DFT results

1. Na15CuSi16O16N16 (space group P1): an optimally tuned hybrid with spin-orbit coupling calculated E_g 6.69 eV
2. CuZnBeGaS₄ (space group P222₁), substitutional P on the S site: r2SCAN+rVV10 room-temperature linewidth of the acceptor emission band 0.22 eV
3. Y₂MgZrO₆ (space group P2₁/c): HSE calculated E_g 6.12 eV
4. Ca₃Al₂Te₂O₁₂ (space group P1), (1̄11) facet: r²SCAN (remark: may be polar) surface energy γ 1.54 J/m²
5. CsSe4S5 (space group P-1): r2SCAN+rVV10 cell volume per atom 28.4 A^3/atom
6. ZnAl2O4 spinel (space group Fd-3m): r2SCAN+rVV10 rigidity modulus 110 GPa, Young's modulus of elasticity 282 GPa; vs experimental value: shear modulus = 95.1 GPa (gahnite, Voigt-Reuss-Hill average, Brillouin scattering), Young's modulus = 242 GPa (spinel, ceramic, fully dense)
7. CoNiSi2 (space group P21): r²SCAN rigidity modulus 102 GPa, Young's modulus of elasticity 267 GPa
8. Ti10Si5Te2 (space group Ccce): r²SCAN magnetic moment per atom 0.00 μB/atom
9. Ac₄GaN₅ (space group Cmc2₁): r2SCAN+rVV10 rigidity modulus 44 GPa, Young's modulus of elasticity 114 GPa
10. Cs₃Sb₄ (space group Cmcm): r²SCAN mass density 4.26 g cm⁻³, energy relative to the most stable decomposition products 49 meV/atom, cohesive energy E_c 2.25 eV per atom, N(E_F) 0.57 per eV per atom
11. Th₄Fe₄AlSi₃ (space group P4mm), (001) facet: RPBE E_ad of N using RPBE -1.04 eV
12. B-vanadium pentoxide (space group C2/c): r2SCAN+rVV10 incompressibility 142 GPa; vs experimental value: V2O5 (Pmmn): bulk modulus = 50 GPa
13. LaCu2Si2 (space group I4/mmm), (102) surface: r²SCAN surface energy γ 1.37 J/m²
14. CuBTe2 (space group I-42d): r²SCAN r2SCAN electronic dielectric constant 11.19
15. CsLa24O36 (space group C2/m): r²SCAN mass density 5.73 g cm⁻³, energy relative to the most stable decomposition products 61 meV/atom, cohesive energy E_c 6.80 eV per atom, N(E_F) 0.03 per eV per atom
16. Li₂LaAlO₄ (space group I4̄2m): r2SCAN+U, at the ground state's structure estimated depth of the Ce³⁺ 5d level below the conduction band edge 0.77 eV
17. ZrBi₃ (space group P2₁/m): r2SCAN+D4 energy of exfoliation 27.0 meV/Å^2, exfoliation energy per unit area without the van der Waals term 13.7 meV/Å^2
18. Ta₂Os₅GeB₂ (space group P4/mbm), (100) facet: r²SCAN surface energy γ 3.02 J/m²
19. Rb₃VSe₄ (space group Pnma): r2SCAN+rVV10 cell volume per atom 33.0 A^3/atom
20. Cs₄Cd₆S₉ (space group P1̄): r²SCAN mass density 4.35 g cm⁻³, energy relative to the most stable decomposition products 30 meV/atom, cohesive energy E_c 2.87 eV per atom
21. HfNb₉C₂P₇SBr (space group R3m): r2SCAN+D4 formation energy -1.09 eV per atom
22. V2W2O11 (space group Amm2): r²SCAN magnetic moment per atom 0.00 μB/atom
23. Mo₅ReAsTe₇ (space group P1): r²SCAN incompressibility 36 GPa
24. Nb4Pb2C3 (space group R-3m): r²SCAN magnetic moment per atom 0.00 μB/atom
25. high-temperature yttrium borate (space group C2/c): an estimate of Ce³⁺'s light (PBEsol ΔSCF and a learned potential's force constants, scaled to measurement) estimated Ce³⁺ 5d–4f photoluminescence (PL) energy 3.53 eV
26. β-silicon nitride, neutral Si monovacancy, μ_Si at the Si-rich limit: r²SCAN formation energy E_f 11.56 eV
27. HgW₂Se₂S₂ (space group P3̄m1): r²SCAN mass density 8.74 g cm⁻³
28. Ga15PbSnSb15 (space group R3m), (11-20) surface: r2SCAN+rVV10 surface energy γ 0.87 J/m²
29. CaCd₂P₂ (space group P3̄m1): HSE calculated minimum direct band gap 1.65 eV, calculated band gap with SOC 1.63 eV; vs experimental value: band gap = 1.58 eV (powder, photoluminescence)
30. CoRh₄Cd₂SiB₂ (space group P4/mbm): r²SCAN calculated E_g 0.00 eV
31. CsCl-type VRu: r²SCAN largest local moment 0.93 μB, magnetic polarization J 0.35 T, absolute DOS spin polarization at E_F 70 %, energy gain of the FM state over the most stable alternative spin configuration 43 meV per magnetic atom
32. LiPt₂Al₄ (space group R3̄m): r²SCAN mass density 7.85 g cm⁻³, energy relative to the most stable decomposition products -1 meV/atom, cohesive energy E_c 4.84 eV per atom, N(E_F) 0.31 per eV per atom